DFT results

Crystal & Space group & System & Functional & Heat of formation [eV atom⁻¹] & lab value \\
\hline
La4BiO4I & P4/mmm, #123 & - & r²SCAN+rVV10 & -3.09 & - \\
RbMg2Se2Br & Pmc21, #26 & - & r²SCANh & -1.64 & - \\
Sc4OsC5 & Pmmm, #47 & - & r2SCAN meta-GGA & -0.36 & - \\
Cs3Au3SbP & R3m, #160 & - & r2SCAN meta-GGA & -0.60 & - \\
Cs6Fe4O7Se2 & P-3m1 & - & r²SCAN+rVV10 & -1.64 & - \\
La3Re5Si7 & Pmm2, #25 & - & r2SCAN meta-GGA & -0.52 & - \\
MgPO3F & R-3, #148 & - & r²SCAN+rVV10 & -2.86 & - \\
β-zinc pyrophosphate & - & - & HSE06 hybrid DFT & -2.10 & Zn2P2O7 (C2/c): formation enthalpy = -600 kcal/mol (single crystal, 298.15 K) \\
alpha-bismuth triborate & - & - & HSE06 hybrid DFT & -2.21 & - \\
LiAuI4 & C2/c & - & r²SCAN+rVV10 & -0.45 & - \\
NaCoGeO4 & P2/c, #13 & - & r2SCAN meta-GGA & -1.74 & - \\
cubic CaNbF6 & - & - & r2SCAN meta-GGA & -3.62 & - \\
Y2FeCo3 & P63/mmc, #194 & - & DFT (PBEsol) & -0.15 & - \\
Hf2ReIr & Fm-3m, #225 & - & r2SCAN meta-GGA & -0.81 & - \\
Bi2CoO2F4 & Cmce, #64 & - & r²SCAN+rVV10 & -2.10 & - \\
Co3Al2Si & P-3m1, #164 & - & DFT (PBE) & -0.57 & - \\
TaMoC & P21212, #18 & non-spin-polarized & r2SCAN meta-GGA & -0.43 & - \\
CuMg2ScS4 & P4/mmm, #123 & - & r2SCAN meta-GGA & -1.46 & - \\
tungsten diselenide & P-6m2, #187 & - & r²SCAN+D4 & -0.59 & WSe2 (P63/mmc): formation enthalpy = -185.3 kJ/mol (298 K) \\
LiCuFe2F8 & P-1, #2 & - & r²SCAN+U & -2.50 & - \\
IrPS & Pmn21, #31 & - & r2SCAN meta-GGA & -0.84 & - \\
Ba2FeRuO6 & Fm-3m, #225 & - & r²SCAN+U & -2.26 & - \\
Cl2·H2O & P21, #4 & - & r²SCAN+D4 & -0.68 & - \\
NbCo2Zn & Fm-3m & - & r2SCAN meta-GGA & -0.18 & - \\